Computed values

Task: estimate the GW (G₀W₀@r2SCAN) result for rhombohedral Sr3Lu4O9 (space group R3, rhombohedral).
Answer: theoretical least direct gap 5.64 eV, theoretical band gap with spin-orbit coupling 5.45 eV and theoretical least direct gap with spin-orbit coupling 5.45 eV

Q: What does hybrid DFT (HSE06) give for triclinic CoP2O7 (space group P-1, triclinic)?
A: The theoretical least direct gap is 2.59 eV.

Task: estimate the hybrid DFT (HSE06) result for monoclinic NaTeCl6 (space group C2/m, monoclinic).
Answer: theoretical least direct gap 0.97 eV and theoretical band gap with spin-orbit coupling 0.90 eV

Q: What does r2SCAN+rVV10 give for rhombohedral Na3Ce3US8 (space group R-3m, rhombohedral)?
A: The theoretical least direct gap is 0.35 eV.

Q: What does GW (G₀W₀@r2SCAN) give for monoclinic Ag4HgGe2S7 (space group Cc, monoclinic)?
A: The theoretical least direct gap is 1.85 eV, the theoretical band gap with spin-orbit coupling is 1.82 eV and the theoretical least direct gap with spin-orbit coupling is 1.83 eV.

Task: estimate the G₀W₀@PBE result for sulvanite copper niobium selenide (based on the r2SCAN crystal structure).
Answer: theoretical least direct gap 2.81 eV
In experiments on it, the smallest direct gap is 2.45 eV (powder, optical absorption).

Q: What does DFT (r2SCAN) give for Sc2RhPuO8 (space group Cmmm)?
A: The theoretical least direct gap is 0.31 eV.

Q: What does G₀W₀@HSE06 give for tetragonal barium copper sulfur fluoride (BaCuSF) (space group P4/nmm, tetragonal) (based on the r2SCAN crystal structure)?
A: The theoretical least direct gap is 3.55 eV.
In experiments on it, the band gap is 3.2 eV (optical measurement).